{"compound": "gallium indium antimonide Ga3InSb4", "space_group": "R3m", "method": "PET-OMat-S (machine-learned potential)", "VRH shear modulus G [GPa]": 23.52, "VRH Young's modulus [GPa]": 58.88, "elastic tensor component C11 [GPa]": 73.39, "elastic tensor component C12 [GPa]": 23.51, "elastic tensor component C13 [GPa]": 19.56, "elastic tensor component C33 [GPa]": 84.38}
{"compound": "gadolinium tantalum oxide GdTa3O9", "space_group": "P21/m", "method": "PBE+U", "maximum site-projected spin moment [Bohr magnetons]": 6.840}
{"compound": "terbium tin arsenide TbSnAs", "space_group": "P-6m2", "method": "PBEsol", "crystal density [g/cm^3]": 7.990, "mean nearest-neighbour distance [Å]": 2.934, "length of lattice vector a [Å]": 4.745, "c [Å]": 3.757, "average nearest-neighbor distance at the 3-coordinate Sn site [Å]": 2.740}
{"compound": "211 MAX phase Zr2AlC", "system": "at p = 3 GPa", "method": "PBE", "calculated Eg [eV]": 0.00}
{"compound": "FeNi", "space_group": "R-3m", "method": "PBEsol", "Fermi velocity averaged over the Fermi surface [10⁵ m/s]": 3.675, "spin polarization near the Fermi level [%]": -51.87, "maximum site-projected spin moment [Bohr magnetons]": 2.483, "measured": "FeNi (alloy, Fm-3m): ordered moment 2.6 μB (for Fe, neutron diffuse scattering)"}
{"compound": "tantalum niobium carbide TaNbC2", "space_group": "P-6m2", "system": "shear strain of +4.5% between the [11-20] and [1-100] directions", "method": "WC", "near-Fermi-level density of states (DOS, window half-width ≈ 0.2 eV) [states/eV per atom]": 0.803, "Fermi velocity averaged over the Fermi surface [10⁵ m/s]": 3.440}
{"compound": "Fe3NiN", "space_group": "Pm-3m", "method": "PBEsol", "average volume per atom [Å3/atom]": 10.4}
{"compound": "Heusler MnNi2Sn", "space_group": "Fm-3m", "method": "LDA", "near-Fermi-level density of states (DOS, window half-width ≈ 0.2 eV) [states/eV per atom]": 0.628, "Fermi velocity averaged over the Fermi surface [10⁵ m/s]": 4.538, "spin polarization near the Fermi level [%]": -27.30, "maximum site-projected spin moment [Bohr magnetons]": 3.677}